First-principles data

crystal	symmetry	method	remark	result	experiment
marcasite-type osmium diphosphide	-	r²SCAN	-	volume 15 Å³ per atom	volume 14.64 Å³/atom (diffraction)
Li2GeWSe6	No. 146	GGA-PBE	doubtful: it includes the strain energy of another functional's geometry	formation energy -0.4 eV per atom	-